{"compound": "FeCoSi₄", "space_group": "R-3m, no. 166", "system": "at 15 GPa", "method": "rev-vdW-DF2", "cell volume per atom [Å³ per atom]": 12}
{"compound": "Cs₃La₃Si₂Br₄", "space_group": "Cc, no. 9", "method": "PET-OMat-S+D3(BJ) (machine-learned potential)", "lowest q = 0 optical phonon frequency ν_opt (minus sign if imaginary) [cm-1]": 22.54}
{"compound": "face-centered cubic aluminum", "method": "WC", "density of electronic states g(E) within roughly 0.2 eV on either side of the Fermi level [states/eV per atom]": 0.396, "mean magnitude of the group velocity on the Fermi surface [10⁵ m/s]": 15.09}
{"compound": "orthorhombic tantalum(V) nitride", "method": "DFT-PBEsol", "d_max from N to its first coordination shell [Å]": 2.247}
{"compound": "CoAgAl₂", "space_group": "P4/mmm, no. 123", "system": "-1% uniaxial strain along [001]", "method": "DFT (r2SCAN)", "lowest q = 0 optical phonon frequency ν_opt (minus sign if imaginary) [cm-1]": 94.69}
{"compound": "AgInTe2", "space_group": "R3m", "system": "+1.6% biaxial strain in the (11-20) plane", "method": "DFT-PBE", "lattice constant a [Å]": 4.707, "lattice parameter c [Å]": 22.83, "ρ [g cm⁻³]": 5.525, "average nearest-neighbour interatomic distance [Å]": 2.815, "shortest In–neighbor distance in the first coordination shell [Å]": 2.780, "d_max from In to its first coordination shell [Å]": 2.989, "observed": "unstrained AgInTe2 (chalcopyrite, I-42d): density = 6.12 g/cm³ (X-ray)"}
{"compound": "ceria (CeO₂)", "method": "MACE-MPA-0+D3(BJ) (machine-learned potential)", "cell volume per atom [Å³ per atom]": 13, "observed": "volume = 13.20 Å³/atom (diffraction)"}
{"compound": "FePt₃Ni₂", "space_group": "Pmmm, no. 47", "method": "PET-OMat-S (machine-learned potential)", "G_VRH [GPa]": 83.00, "Young's modulus E in the Hill approximation [GPa]": 215.8}
{"compound": "SbBPAs", "space_group": "R3m, no. 160", "method": "PET-OMAD-S (machine-learned potential)", "cell volume per atom [Å³ per atom]": 21}
{"compound": "ReNiGe", "space_group": "F-43m, no. 216", "method": "DFT-PBE", "density of electronic states g(E) within roughly 0.2 eV on either side of the Fermi level [states/eV per atom]": 1.512, "mean magnitude of the group velocity on the Fermi surface [10⁵ m/s]": 1.618, "electron spin polarization in an energy window around E_F [%]": -35.42, "largest local magnetic moment (spin contribution) [μ_B]": 0.706}
{"compound": "GeYSbS₄", "space_group": "I-4m2, no. 119", "method": "DFT-PBE", "cell volume per atom [Å³ per atom]": 23}
{"compound": "WS₂ (tungsten disulfide)", "space_group": "P2₁/c, no. 14", "method": "DFT-PBEsol", "ρ [g cm⁻³]": 8.204, "average nearest-neighbour interatomic distance [Å]": 2.351, "lattice constant a [Å]": 6.088, "length of lattice vector b [Å]": 5.965, "lattice parameter c [Å]": 6.173, "conventional unit cell angle β [deg]": 116.4, "observed": "WS2 (C7, P63/mmc): density = 7.5 g/cm³"}
{"compound": "Mo₄STe₇", "space_group": "P3m1, no. 156", "system": "+1.2% biaxial strain in the (0001) plane", "method": "LAK", "theoretical band gap E_g [eV]": 0.0}
{"compound": "Ta2Mo2GeSi7", "space_group": "P4mm", "method": "DFT (r2SCAN)", "density of electronic states g(E) within roughly 0.4 eV on either side of the Fermi level [states/eV per atom]": 0.223}
{"compound": "HfWSiC", "space_group": "Pmmm, no. 47", "method": "PET-OMAD-S (machine-learned potential)", "G_VRH [GPa]": 85.95, "Young's modulus E in the Hill approximation [GPa]": 224.7, "Poisson's ratio (Voigt–Reuss–Hill average)": 0.307, "isotropic aggregate V_P [km/s]": 5.098, "polycrystalline transverse sound velocity [km/s]": 2.689, "Debye temperature Θ_D from the average sound velocity [K]": 370.9}
{"compound": "AuLiAl4", "space_group": "Cccm", "method": "DFT-PBE", "density of electronic states g(E) within roughly 0.4 eV on either side of the Fermi level [states/eV per atom]": 0.329}
{"compound": "TiCu", "space_group": "R-3m, no. 166", "system": "on the lattice of TiAl", "method": "DFT-PBE", "density of electronic states g(E) within roughly 0.2 eV on either side of the Fermi level [states/eV per atom]": 1.555}
{"compound": "Mg₂Ag₃In₃", "space_group": "P-6m2, no. 187", "system": "-1.2% biaxial strain in the (0001) plane", "method": "DFT (LDA)", "cell volume per atom [Å³ per atom]": 19}
{"compound": "Sr2Sn2Se3Te3", "space_group": "Cm", "method": "MACE-MPA-0 (machine-learned potential)", "remark": "doubtful: it relaxed to a cell whose proportions differ from the given one's by over 8%", "lowest q = 0 optical phonon frequency ν_opt (minus sign if imaginary) [cm-1]": -35.87}
{"compound": "BaCaHf₂O₆", "space_group": "Pm, no. 6", "system": "on the lattice of BaCaTi2O6", "method": "DFT (r2SCAN)", "average electron effective mass [mₑ]": 0.54}
{"compound": "rhombohedral bismuth ferrite", "system": "at 8 GPa", "method": "PBEsol+U", "total magnetic moment per atom [Bohr magnetons per atom]": 0.0, "observed": "BiFeO3 (perovskite): saturation moment per atom = 0.01 μB (in a saturating field, 5 K, weak ferromagnetism of canted antiferromagnet, epitaxial film, SQUID magnetometry)"}
{"compound": "HfCrCN", "space_group": "P3m1, no. 156", "method": "PET-OMat-S (machine-learned potential)", "bulk elastic modulus [GPa]": 292}
{"compound": "TaNb₃C₂N₂", "space_group": "Pmm2, no. 25", "method": "DFT (r2SCAN)", "d_max from Nb to its first coordination shell [Å]": 2.263}
{"compound": "PbCd₂I₆", "space_group": "R3m, no. 160", "method": "MACE-MPA-0+D3(BJ) (machine-learned potential)", "lowest q = 0 optical phonon frequency ν_opt (minus sign if imaginary) [cm-1]": 14.42}
{"compound": "MoRu₃", "space_group": "P6₃/mmc, no. 194", "system": "-1.5% biaxial strain in the (0001) plane", "method": "DFT (r2SCAN)", "remark": "doubtful", "strain energy [meV per atom]": 13.93}
{"compound": "Ga2TeSe", "space_group": "P-6m2", "method": "rVV10", "cell volume per atom [Å³ per atom]": 29}
{"compound": "Bi₄P", "space_group": "I4/mmm, no. 139", "method": "DFT-PBE", "cell volume per atom [Å³ per atom]": 28}
{"compound": "MnP-type CrP", "space_group": "Pnma", "system": "-4.5% biaxial strain in the (100) plane, other dimensions held", "method": "PET-OMat-S (machine-learned potential)", "strain energy [meV per atom]": 69.48, "mean in-plane normal stress in the tension-positive convention [GPa]": -23.43}
{"compound": "CrNiSe2", "space_group": "P-3m1", "system": "at 2.5 GPa", "method": "DFT-PBE", "total magnetic moment per atom [Bohr magnetons per atom]": 0.6}
{"compound": "corundum vanadium sesquioxide", "system": "+1.5% shear strain between [0001] and [1-100]", "method": "DFT-PBEsol", "total magnetic moment per atom [Bohr magnetons per atom]": 0.4}
{"compound": "BaMn₂As₂O₁₀", "space_group": "Fddd, no. 70", "method": "DFT (r2SCAN)", "largest local magnetic moment (spin contribution) [μ_B]": 3.370}
{"compound": "Cu4NH", "space_group": "P-43m", "system": "-1.2% biaxial strain in the (001) plane", "method": "DFT-PBEsol", "cell volume per atom [Å³ per atom]": 11}